Q: What does RPBE give for the trigonal FeCo7Cu2Te2 (0001) surface (space group P3m1, #156) (slab: large)?
A: The adsorption energy of atomic hydrogen at the GGA-RPBE level is 0.86 eV.

Q: What does HSE06 give for monoclinic dibarium trisilicate (Ba2Si3O8) (space group P21/c, #14)?
A: The total magnetic moment per atom is 0.00 μ_B/atom.

Task: estimate the r2SCAN+U, at the ground state's structure result for monoclinic lanthanum beryllate (La2Be2O5) (space group C2/c, #15).
Answer: estimated EC − E_5d(Ce³⁺) 0.32 eV

Q: What does r2SCAN give for cubic ZrNbC2 (space group Fd-3m, #227)?
A: The bulk modulus B is 272 GPa.

Q: What does r2SCAN give for the trigonal Ca4Bi9CdSbO30 (0001) surface (space group P3, #143)?
A: The ionization energy (IE) calculated with a semilocal XC functional is 8.01 eV and the semilocal EA is 6.29 eV.

Q: What does r2SCAN give for RhGaAl (space group F-43m)?
A: The bulk modulus B is 137 GPa.

Task: estimate the r2SCAN result for the CrB-type yttrium monosilicide (111) surface (space group Cmcm, #63).
Answer: work function 3.61 eV

Task: estimate the r2SCAN+rVV10 result for orthorhombic Ba2AuO3 (space group Immm, #71).
Answer: heat of formation -2.10 eV/atom

Q: What does r2SCAN give for HfNi5 (space group F-43m)?
A: The heat of formation is -0.32 eV/atom.

Task: estimate the r2SCAN result for monoclinic Cs2SnTe3 (space group C2/m, #12).
Answer: crystal density 4.29 g/cm^3, formation energy ΔEcp relative to the most competing phases -6 meV/atom and cohesive energy (E_coh) 2.79 eV/atom

In the lab, SrO (Fm-3m) shows a cohesive energy of 1002 kJ/mol (atomization energy of the solid, per formula unit). In the lab, SrO (cubic, Fm-3m) shows a density of 4.99 g/cm³ (single crystal, 300 K).
Task: estimate the r2SCAN result for hexagonal strontium oxide (SrO) (space group P63/mmc, #194).
Answer: crystal density 5.09 g/cm^3, formation energy ΔEcp relative to the most competing phases 91 meV/atom and cohesive energy (E_coh) 5.20 eV/atom

Task: estimate the r2SCAN+rVV10 result for monoclinic AuSc15Ge8Se32 (space group C2/m, #12).
Answer: heat of formation -1.30 eV/atom

Measurements on Fe2O3 (R-3c) find a shear modulus of 92.8 GPa (hematite, 298 K) and a Young's modulus of 228 GPa (298 K).
Q: What does r2SCAN+U give for hematite (ferric oxide)?
A: The modulus of rigidity (G) is 93 GPa and the elastic modulus (E) is 243 GPa.

Q: What does r2SCAN give for rhombohedral KRhGeSeS3 (space group R-3, #148)?
A: The heat of formation is -0.76 eV/atom.

Q: What does r2SCAN give for orthorhombic ScAlSe3 (space group Pnma, #62)?
A: The heat of formation is -1.51 eV/atom.

Task: estimate the r2SCAN result for the orthorhombic Ba16PbPt7O24 (011) surface (space group Amm2, #38) (remark: may be polar).
Answer: surface energy σ 0.72 J m⁻²